Simulation summary

In4Ga6ScAlN12 (Cm) was studied in PBE, where its volume per atom equals 13.3 A^3/atom.
Within PBE, TiCoNi2Al2 (P3m1) is found to have a density of electronic states g(E) within roughly 0.2 eV on either side of the Fermi level of 0.803 states/eV per atom.
the Au₃Pd(1 0 0) surface (I4/mmm) (6.1-Å-thick slab) was studied in WC, where its work function φ equals 5.22 eV.
Experimentally, SiO2 (amorphous) has an ionisation energy of 9.4 eV. the α-cristobalite SiO₂(0 0 1) surface (P4₁2₁2) (10.3-Å-thick slab) was studied in LDA, where its ionization potential equals 8.17 eV.
Within PBE, the (11-20) surface plane of akimotoite (MgSiO₃) (9.6-Å-thick slab) is found to have a surface energy σ of 1.30 J/m2.
Within r2SCAN, the CdBaAsF(1 0 0) surface (P4/nmm) (8.8-Å-thick slab) is found to have an electron affinity χ of 2.33 eV.
The (11-20) surface of In3Al2As5 (R3m) (8.4 Å film) was studied in r2SCAN, where its mean NN distance equals 2.527 Å, its separation of the film's two opposite outermost atomic planes equals 7.136 Å and its closest atom–atom distance equals 2.413 Å.
Within PBE, the (001) surface of LiGe (I41/amd) (22.9 Å film) (remark: doubtful: it includes the strain energy of another functional's geometry) is found to have a surface energy σ of 0.42 J/m2.
Within r2SCAN, a 2D slab of ZrHf₂S₄Se₂ (C2/m) (1 layer thick) is found to have an electron affinity χ of 5.07 eV.
Within SevenNet-l3i5 (machine-learned potential), the (010) surface of SnGeSi4 (Imm2) (4.0 Å film, hydrogen-capped) is found to have a surface energy referenced to the bulk and molecular H₂ of 0.245 J/m2.
Within PBE, a neutral arsenic-site vacancy (VAs) in InGaAsSb (R3m) (28-atom supercell) is found to have a calculated largest Eg near the Fermi energy of 0.346 eV and a calculated highest occupied to lowest unoccupied eigenvalue gap of 0.000 eV.
Experimentally, bulk GeS (Pnma) has a smallest direct gap of 1.6 eV (single crystal, room-temperature absorption). A 2D slab of orthorhombic GeS (5L) was studied in HSE06@PBE, where its calculated min. direct gap equals 2.073 eV.
Within PET-OMAD-S (machine-learned potential), ordered Hf₀.₅Ti₀.₅N (C2/m) is found to have an E_f of -1.93 eV atom⁻¹.
the FeSi-type RuGe(0 0 1) surface (9.7-Å-thick slab) was studied in PBEsol, where its mean NN distance equals 2.457 Å, its separation of the film's two opposite outermost atomic planes equals 8.066 Å and its closest atom–atom distance equals 2.438 Å.
Within HSE06, the (11-20) surface of InGaSb2 (P3m1) (8.9 Å film) is found to have an electron affinity χ of 3.63 eV.
the AlSc₂N₃(1 0 0) surface (Cmc2₁) (10.6-Å-thick slab) was studied in LDA, where its ionization potential equals 3.04 eV.
the ordered Zr₀.₅Ti₀.₅O₂(1 0 0) surface (I-4m2) (5.9-Å-thick slab) was studied in PBE, where its mean NN distance equals 1.908 Å, its separation of the film's two opposite outermost atomic planes equals 4.875 Å and its closest atom–atom distance equals 1.757 Å.
Within PBE, the Sn₂ZrCu₂Ca(11-20) surface (R3m) (9.0-Å-thick slab) is found to have a surface energy σ of 1.20 J/m2.
the ordered In₀.₄Al₀.₆As(1 0 0) surface (I-4m2) (8.3-Å-thick slab) was studied in PBEsol, where its surface energy σ equals 0.68 J/m2.
the beta-FeB(0 0 1) surface (Pnma) (4.0-Å-thick slab) was studied in PBE, where its density of electronic states g(E) within roughly 0.2 eV on either side of the Fermi level equals 0.379 states/eV per atom, its degree of spin polarisation around EF equals -43.48 % and its largest local magnetic moment (spin contribution) equals 2.356 μB.
Within MACE-MPA-0 (machine-learned potential), ScZrN₂ (P4/mmm) is found to have a volume per atom of 11.8 A^3/atom.
Within HSE06, Sn₂Zn₄SiGeN₈ (P1) is found to have a calculated VBM–CBM gap of 2.56 eV.
Aluminum incorporated on the zinc sublattice (AlZn) in ordered Mg₀.₅Zn₀.₅Te (R3m) (on 1 of 7 sublattice sites) was studied in PBEsol, where its substitution energy E_sub equals 1.13 eV.
Within LDA, a (100) thin film of Co₂Ru (thickness ≈ 9 Å, indexed as {10-12} in the underlying hexagonal cell, Ir substituted for the outermost Co) is found to have a net magnetization of 0.58 μ_B/atom.
Within PBEsol, the WAs(1 1 0) surface (I4₁md) (7.1-Å-thick slab) is found to have a density of electronic states g(E) within roughly 0.2 eV on either side of the Fermi level of 0.594 states/eV per atom.
Within WC, a (100) film of Mg5ZnO6 (about 13 Å thick, with Sn for the outermost Mg) is found to have a calculated min. direct gap of 2.223 eV.
Within B3LYP, a neutral scandium antisite on the aluminum site (ScAl) (5-fold site) in Al₃ScO₆ (P-3m1) (40-atom supercell) is found to have a calculated largest Eg near the Fermi energy of 6.342 eV and a calculated highest occupied to lowest unoccupied eigenvalue gap of 6.342 eV.
Within PBE+D3(BJ), a neutral selenium-site vacancy (VSe) (site 2 of 3) in ordered MoSe₁.₅Te₀.₅ (P3m1) (24-atom supercell) is found to have a mean outward NN displacement Δr around the defect of -0.056 Å and a max. displacement of host atoms of 0.070 Å.
ordered InSb₀.₅As₀.₅ (P-4m2) was studied in PBEsol, where its mixing enthalpy with respect to F-43m InAs and F-43m InSb equals 21.21 meV atom⁻¹.
the In₂Zn(1 0 1) surface (I4/mcm) (10.8-Å-thick slab) was studied in PBE, where its calculated VBM–CBM gap equals 0.00 eV.
the rocksalt MgS(0 0 1) surface (Fm-3m) (10.4-Å-thick slab) was studied in HSE06@PBE, where its calculated min. direct gap equals 4.387 eV.
In the lab, LaCu2 (P6/mmm) shows a volume of 20.81 Å³/atom (diffraction). Within PBEsol, LaCu2 (P6/mmm) is found to have a volume per atom of 19.7 A^3/atom.